DFT results

crystal	space group	functional	remark	formation enthalpy [eV per atom]	experiment
Ge4SSe2Te	Pm	r²SCAN+rVV10	-	-0.17	-
ordered Ti0.5Hf0.5S2	Cmmm, #65	PET-OMAD-S (machine-learned potential)	-	-1.35	-
YScInN3	P3m1, #156	GGA-PBE	doubtful: it includes the strain energy of another functional's geometry	-1.06	-
GaIn2P3	Cmcm	GGA-PBEsol	-	0.02	-
GeSnO3	Amm2, #38	optB88-vdW	-	-1.47	-
Ga3AlSbAs3	Cm	GGA-PBE	-	-0.31	-
CsRbPt3S4	Cmmm, #65	GGA-PBEsol	-	-0.76	-
RuSi	Fm-3m, #225	GGA-PBEsol	doubtful: it includes the strain energy of another functional's geometry	0.01	RuSi (phase not stated): formation enthalpy = -84.5 kJ/mol (298 K)
LaPt5	P6/mmm, #191	MACE-MPA-0 (machine-learned potential)	-	-0.77	-
SnZn5S6	P3m1, #156	GGA-PBEsol	-	-0.69	-
SrTiO3	P4mm, #99	LDA	-	-3.59	SrTiO3 (Pm-3m): formation enthalpy = -3.477 eV/atom (298 K)
PbReS2Se2	P3m1, #156	rev-vdW-DF2	-	0.00	-
beta-HGaO2	-	r²SCAN	doubtful: it includes the strain energy of another functional's geometry	-1.73	HGaO2 (Pnma): formation enthalpy = -705.1 kJ/mol (powder, from solubility measurements and heat-capacity entropy)
cubic PbZrO3	Pm-3m, #221	vdW-DF-cx	-	-2.68	-
Eu3Au4Sn4	I-43m, #217	PBE+U	-	-0.52	-
inverse perovskite La3InN	-	SevenNet-l3i5 (machine-learned potential)	-	-0.90	-